- InCsTe2 (space group C2/c, No. 15): optB86b-vdW cell volume per atom 43.0 Å³/atom [observed: volume = 42.56 Å³/atom (293 K, diffraction)]
- cubic V4GaSe8: BEEF-vdW cell volume per atom 21.1 Å³/atom [observed: volume = 20.02 Å³/atom (diffraction)]
- β-Pt3Nb: MACE-MPA-0 (a learned potential that was trained on PBE), at its own relaxed structure and not DFT's cell volume per atom 16.0 Å³/atom [observed: volume = 15.35 Å³/atom (diffraction)]
- Al3Pd2Sm (space group P6/mmm, No. 191): r²SCAN0 cell volume per atom 17.6 Å³/atom [observed: volume = 17.76 Å³/atom (diffraction)]
- Ba3P3O10Cl (space group Pca21): BEEF-vdW cell volume per atom 17.5 Å³/atom [observed: volume = 16.64 Å³/atom (293 K, diffraction)]
- In4Se3 (space group Pnnm): DFT-r2SCAN cell volume per atom 28.6 Å³/atom
- SrHI3O9 (space group P21/c, No. 14): DFT-HSE06 cell volume per atom 15.5 Å³/atom
- andradite (Fe2Ca3Si3O12): r²SCAN+rVV10 cell volume per atom 10.9 Å³/atom [observed: volume = 10.95 Å³/atom (200 K, diffraction)]
- scheelite LuLF: MS2 cell volume per atom 11.5 Å³/atom
- molybdenum antimonide (Mo3Sb7) (space group Im-3m, No. 229): DFT-r2SCAN cell volume per atom 22.3 Å³/atom
- Lu5In3 (space group P63/mcm): vdW-DF-cx cell volume per atom 26.0 Å³/atom
- monoclinic strontium chromate: optB88-vdW cell volume per atom 14.4 Å³/atom [observed: volume = 14.26 Å³/atom (diffraction)]
- InBr3 (space group C2/m): optB86b-vdW cell volume per atom 31.2 Å³/atom [observed: volume = 30.33 Å³/atom (diffraction)]
- α-tungsten disilicide: optB88-vdW cell volume per atom 13.8 Å³/atom [observed: volume = 13.48 Å³/atom (diffraction)]
- chalcopyrite ZGP (space group I-42d, No. 122): HSE06+D3 cell volume per atom 19.4 Å³/atom [observed: volume = 20.05 Å³/atom (diffraction)]
- Sm2Ti2O5S2 (space group I4/mmm): optB88-vdW cell volume per atom 15.4 Å³/atom [observed: volume = 15.22 Å³/atom (diffraction)]
- gadolinium aluminate perovskite: HSEsol cell volume per atom 10.1 Å³/atom [observed: volume = 10.38 Å³/atom (295 K, diffraction)]
- NiLa3 (space group Pnma, No. 62): HSE06+D3 cell volume per atom 28.0 Å³/atom
- 1T-vanadium dichloride: LAK cell volume per atom 22.4 Å³/atom
- LaNiO2 (space group P4/mmm): DFT-PBE cell volume per atom 13.3 Å³/atom
- BaAl4Se7 (space group Pc): DFT (LDA) cell volume per atom 24.9 Å³/atom [observed: volume = 25.32 Å³/atom (93 K, diffraction)]
- bismuth silicon oxide (Bi12SiO20) (space group I23, No. 197): r²SCAN+D3 cell volume per atom 15.5 Å³/atom [observed: volume = 15.63 Å³/atom (diffraction)]
- Heusler GaVMn2 (space group Fm-3m, No. 225): DFT-r2SCAN cell volume per atom 13.9 Å³/atom [observed: volume = 14.15 Å³/atom (diffraction)]
- zinc-blende ZnSe (space group F-43m): LAK cell volume per atom 23.8 Å³/atom [observed: volume = 22.76 Å³/atom (diffraction)]
- Au2Y (space group I4/mmm, No. 139): HSEsol cell volume per atom 20.2 Å³/atom
- neodymium ditelluride (NdTe2) (space group P4/nmm, No. 129): DFT-PBEsol cell volume per atom 29.6 Å³/atom [observed: volume = 29.30 Å³/atom (diffraction)]
- tetragonal thallium monosulfide (space group I4/mcm, No. 140): RPBE cell volume per atom 30.5 Å³/atom [observed: volume = 25.76 Å³/atom (diffraction)]
- In5RhCe (space group P4/mmm, No. 123): vdW-DF2 cell volume per atom 27.1 Å³/atom
- ytterbium arsenide (YbAs) (space group Fm-3m, No. 225): r²SCANh cell volume per atom 24.4 Å³/atom [observed: volume = 23.12 Å³/atom (diffraction)]
- cesium iodate (CsIO3) (space group R3m, No. 160): AM05 cell volume per atom 21.1 Å³/atom [observed: volume = 20.37 Å³/atom (296 K, diffraction)]
- B20 chromium monosilicide: BEEF-vdW cell volume per atom 12.1 Å³/atom [observed: volume = 12.33 Å³/atom (diffraction)]
- rock salt calcium sulphide (space group Fm-3m, No. 225): OFR2 cell volume per atom 22.4 Å³/atom [observed: volume = 23.03 Å³/atom (diffraction)]